DFT results

PBE0@PBE gives GaAlN2 in P3m1 a calculated electronic band gap of 4.86 eV.
DFT (PBEsol) predicts that In2GaAsP2 in Cc has a bulk elastic modulus of 68 GPa.
revPBE predicts that a (001)-oriented surface of rocksalt SnTe (6.3 Å thin film) (remark: doubtful: it includes the strain energy of another functional's geometry) has a specific surface energy of 0.06 J/m^2.
DFT (PBEsol) gives Hf2N2S in P-3m1 a calculated largest spacing between adjacent energy levels near the Fermi level of 0.788 eV and a calculated energy gap between occupied and unoccupied states of 0.788 eV.
SCAN gives a neutral As vacancy (next to 4 Ga) in Ga5AlAs6 in C222 (24-atom cell, from the pure elements) (remark: doubtful: it includes the strain energy of another functional's geometry) a defect formation enthalpy ΔHf of 3.64 eV.
DFT (PBEsol) predicts that the (001) surface of ZnWO4 in P2/c (4.9 Å film) has an electron affinity χ of 3.99 eV.
DFT (PBE) predicts that HfGeSi2O8 in I-4m2 has a volume of 10.4 Å3/atom.
SCAN gives C_N (site 1 of 8) in SnGe3Si2N8 in Pm (6.25% C substitution) a net spin magnetization integrated over the cell of 1 μB and a largest atomic spin magnetic moment of 0.404 μB.
HSEsol gives a (11-20)-oriented surface of GaAlNP in P3m1 (3.5 Å thin film) an IP of 6.29 eV.
AM05 predicts that the (001) surface of MnP-type NiSi in Pnma (11.2 Å film) (remark: doubtful: it includes the strain energy of another functional's geometry) has a specific surface energy of 2.22 J/m^2.
DFT (PBEsol) predicts that Ta substituting for Nb (site 2 of 2) in LaYNb2O8 in C2 (1 in 4) (remark: doubtful) has an energy of substitution of -0.51 eV.
DFT (PBE) predicts that delafossite PdCoO2 in R-3m (remark: doubtful) has an average DOS within approximately ±0.2 eV of the Fermi level of 0.195 states/eV per atom.
In experiments on GaSb (P63mc), the band gap is 0.84 eV (nanostructure, monochromated valence EELS onset). PBEsol+D3(BJ) gives a (10-10)-oriented surface of 2H-GaSb (3.7 Å thin film) a calculated electronic band gap of 1.27 eV.
DFT (PBEsol) gives Pb_In in InGa3Al2N6 in P-4m2 (substituted fraction x = 1/4) (remark: doubtful) a net spin magnetization integrated over the cell of 0.111 μB and a largest atomic spin magnetic moment of 0.013 μB.
PET-OMat-S (machine-learned potential) predicts that a (010)-oriented surface of MgCoF4 in Cmmm (6.6 Å thin film) has a specific surface energy of 0.55 J/m^2.
PBE+D3(BJ) predicts that ZrSnS2Se2 in Pm has an average interlayer spacing of 5.910 angstrom.
DFT (PBEsol) gives a (101)-oriented surface of SrBaH4 in P4/mmm (14.1 Å thin film) an IP of 4.00 eV.
DFT (PBEsol) gives RhCo in P-6m2 a lowest Γ-point phonon frequency excluding acoustic modes (imaginary reported as negative) of 160.4 cm-1.
DFT-LDA predicts that a (110)-oriented surface of MgCuSn in F-43m (8.8 Å thin film) has a calculated electronic band gap of 0.00 eV.
DFT (PBE) predicts that a (100) film of MnAlGe (about 10 Å thick) has a work function of 4.57 eV.
In the lab, bulk CdIn2Se4 (α, P-42m) shows a smallest direct gap of 1.73 eV (absorption edge). HSE06@PBE gives a (101)-oriented surface of CdIn2Se4 in I-42m (10.6 Å thin film) a calculated smallest direct gap of 1.782 eV.
Experiment gives the (110) surface of GaP (F-43m) a surface energy of 0.94 J/m² ((110) face, fracture energy, fracture experiments). MS2 predicts that a (110)-oriented surface of GaP (7.8 Å thin film) (remark: doubtful: it includes the strain energy of another functional's geometry) has a specific surface energy of 0.87 J/m^2.
PET-MAD-S 1.6 (machine-learned potential) gives Al4As3Sb in Amm2 a formation energy per atom of -0.49 eV atom⁻¹.
DFT (PBEsol) gives a sheet of Sn3SSe5 (remark: doubtful) an electron affinity χ of 5.27 eV.
In experiments on MoSeS (Janus 1H monolayer, P3m1), the optical gap is 1.75 eV (monolayer, 77 K, photoluminescence). HSE06@PBE gives a 2D sheet of MoSeS in C2/m (2-layer) a calculated electronic band gap of 1.65 eV.
RPBE gives a (100)-oriented surface of Hf3TiNb2N6 in C2/m (6.7 Å thin film) (remark: doubtful: it includes the strain energy of another functional's geometry) a specific surface energy of 1.23 J/m^2.
DFT (PBE) gives a 2D sheet of 1T-HfSe2 (5-layer) an electron affinity χ of 5.13 eV.
SevenNet-0 (machine-learned potential) predicts that Na3I2Cl in C2/c has a Hill shear modulus of 8.42 GPa, a modulus of elasticity (Hill average) of 21.59 GPa, a highest Γ-point phonon frequency of the simulation cell of 164.2 cm-1, an E_mix (ref. NaCl and NaI, both Fm-3m) of 26.04 meV/atom, a Poisson's ratio from the Hill-averaged bulk and shear moduli of 0.281 and a polycrystalline longitudinal elastic wave velocity vl of 2.932 km s⁻¹.
DFT-LDA gives a 2D sheet of GeSb2S2Te2 in R3m (1 monolayer) (remark: doubtful) an electron affinity χ of 5.60 eV.
PBE+D3(BJ) gives a 2D sheet of 2H-WSSe (3-layer) an energy of cleavage of 0.66 J/m^2.
PBE+D3(BJ) predicts that MoSeTe in Pm has an average DOS within approximately ±0.4 eV of the Fermi level of 0.342 states/eV per atom.
DFT (PBEsol) predicts that F substituting for N (site 2 of 2) in δ-MoN in P63mc (1 in 16) has an average DOS within approximately ±0.4 eV of the Fermi level of 0.411 states/eV per atom.